DFT results

KAlCrO₄ [No. 44]; r2SCAN meta-GGA; largest spin moment on one atom: 1.880 μB
tetragonal PbVO₃; HSE06 hybrid DFT; largest spin moment on one atom: 0.998 μB
MoReTe₄ [No. 187], under 1 GPa pressure; rev-vdW-DF2 (remark: doubtful); largest spin moment on one atom: 0.348 μB
cubic LaFeO₃ [No. 221], under 4 GPa pressure; DFT (PBE) (remark: doubtful); largest spin moment on one atom: 2.412 μB [expt.: LaFeO3 (Pnma) at ambient pressure: ordered moment 3.77 μB (powder, for Fe, time-of-flight neutron diffraction)]
TlNaNiF₄ [No. 107]; DFT (PBEsol); largest spin moment on one atom: 1.682 μB
ilmenite-type MnSnO3 [R-3], +3% biaxial strain in the (0001) plane; PBE+U; largest spin moment on one atom: 4.487 μB
LiFeS₂O₈ [No. 12], under 2 GPa pressure; DFT (PBE); largest spin moment on one atom: 3.955 μB [expt.: LiFeS2O8 (P21/c) at ambient pressure: ordered moment 4.33 μB (for Fe, 1.85 K, neutron powder diffraction)]
VS2, sheet, +3% biaxial strain in its plane; HSE06 hybrid DFT; largest spin moment on one atom: 1.103 μB
K3B2V3O12 [P-62m]; PBE+U; largest spin moment on one atom: 0.000 μB
EuTiO₃ [No. 221], +2% axial strain in the [110] direction; DFT (PBE); largest spin moment on one atom: 6.497 μB; energy relative to the unstrained cell: 3.392 meV/atom; uniaxial stress, positive in tension: 4.699 GPa
CaVFeO₄ [No. 62]; PBE+U; largest spin moment on one atom: 4.260 μB
Nb₃MoS₈ [No. 187]; TPSS; largest spin moment on one atom: 0.003 μB
Cr₄Sb₂O₉ [No. 55]; PBE+U; largest spin moment on one atom: 3.080 μB
K₂LiOs₂O₆ [No. 148]; AM05; largest spin moment on one atom: 0.331 μB
Pd₂NiCd [No. 25], AFM stacking of FM (010) layers; DFT-LDA; largest spin moment on one atom: 0.000 μB; energy relative to the ferromagnetic start: 4.08 meV per Ni atom
As₂FeGaO₆ [No. 146]; DFT (PBEsol); largest spin moment on one atom: 3.956 μB
NiHfO₃ [No. 161]; r2SCAN meta-GGA; largest spin moment on one atom: 1.612 μB
CdNdPd [No. 189]; DFT (PBEsol); largest spin moment on one atom: 3.158 μB
Li₂MgMn₃O₈ [No. 166]; LAK; largest spin moment on one atom: 2.976 μB [expt.: Li2MgMn3O8 (cation-ordered cubic spinel, P4332): ordered moment 3 μB (powder, for Mn, 1.8 K, SQUID magnetisation isotherm up to 7 T)]
CsBiV₂O₇ [No. 26]; PBE+U; largest spin moment on one atom: 0.000 μB
TmHg [No. 221]; PW91; largest spin moment on one atom: 1.270 μB
Bi₂RuFeO₆ [No. 12]; HSE06 hybrid DFT; largest spin moment on one atom: 4.213 μB
BaSrRu₂O₆ [No. 38]; HSE06 hybrid DFT (remark: doubtful); largest spin moment on one atom: 1.172 μB
TiV₃O₆ [No. 146], +0.5% (0001) biaxial strain; HSEsol; largest spin moment on one atom: 1.774 μB
LiAsCr₄O₈ [No. 44]; DFT (PBEsol) (remark: doubtful: differences from other cells or methods may come from unequal k-meshes, smearings or other settings); largest spin moment on one atom: 2.256 μB
K₄Mn₂O₅ [No. 14]; r2SCAN meta-GGA; largest spin moment on one atom: 3.730 μB
Mg2VFeO5 [C2]; r2SCAN meta-GGA; largest spin moment on one atom: 4.020 μB
CuRh2O4 [Fd-3m], at 9 GPa; DFT (PBE); largest spin moment on one atom: 0.304 μB [expt.: CuRh2O4 (I41/amd): ordered moment 0.56 μB (for Cu, reduced by quantum fluctuations, at 4 K, by neutron diffraction, on a powder)]
K₂Bi₂Cr₂O₇ [No. 12]; PBE+U; largest spin moment on one atom: 2.800 μB
RbFeCl₃ [No. 194], +2% equibiaxial strain in (0001), other strain components zero; HSEsol; largest spin moment on one atom: 3.640 μB [expt.: unstrained RbFeCl3 (P63/mmc): ordered moment 2 μB (for Fe, 1.6 K, neutron powder diffraction)]
SrAsFeMnO₆ [No. 146]; DFT (PBE); largest spin moment on one atom: 3.761 μB
CsRbMnCl₄ [No. 107], AFM stacking of FM (001) layers; PBE0; largest spin moment on one atom: 4.596 μB